SrFeAlSe4 (space group P4/nbm), at 1 GPa
functional: rSCAN
net magnetic moment: 0.71 μB/atom

trigonal Cu5NiRh4 (space group No. 156), (0001) plane strained biaxially by +1%
functional: LDA
net magnetic moment: 0.09 μB/atom

Ni2In-type MnFeGe (space group P63/mmc)
functional: GGA-PBEsol
net magnetic moment: 0.91 μB/atom

orthorhombic Cu14MoV (space group No. 44), in the unit cell of VMoNi14
functional: SOGGA
net magnetic moment: 0.11 μB/atom

tetragonal CmSi2 (space group No. 141)
functional: WC
net magnetic moment: 2.09 μB/atom

tetragonal MnCu2GeS4 (space group No. 121), (001) plane strained biaxially by +2%
functional: sX-LDA
net magnetic moment: 0.62 μB/atom

trigonal V3Si5C8 (space group No. 156)
functional: vdW-DF2
remark: doubtful: the cells may be in different spin or electronic states, so their differences needn't come from the stated change
net magnetic moment: 0.05 μB/atom

trigonal Ni2IrV2Si4 (space group No. 156)
functional: SCAN
net magnetic moment: 0.20 μB/atom

monoclinic MoSrF6 (space group No. 12)
functional: HSE
net magnetic moment: 0.25 μB/atom

TaCo2Al (space group Fm-3m)
functional: GGA-PBEsol
net magnetic moment: 0.49 μB/atom
experiment: saturation moment per atom = 0.375 μB

monoclinic Co2Fe5 (space group No. 12)
functional: mBEEF
net magnetic moment: 2.39 μB/atom

trigonal CuMnLi14O9 (space group No. 143), (0001)-plane biaxial strain: +3%, cell clamped out of plane
functional: r2SCAN+rVV10
remark: doubtful: the cells may be in different spin or electronic states, so their differences needn't come from the stated change
net magnetic moment: 0.22 μB/atom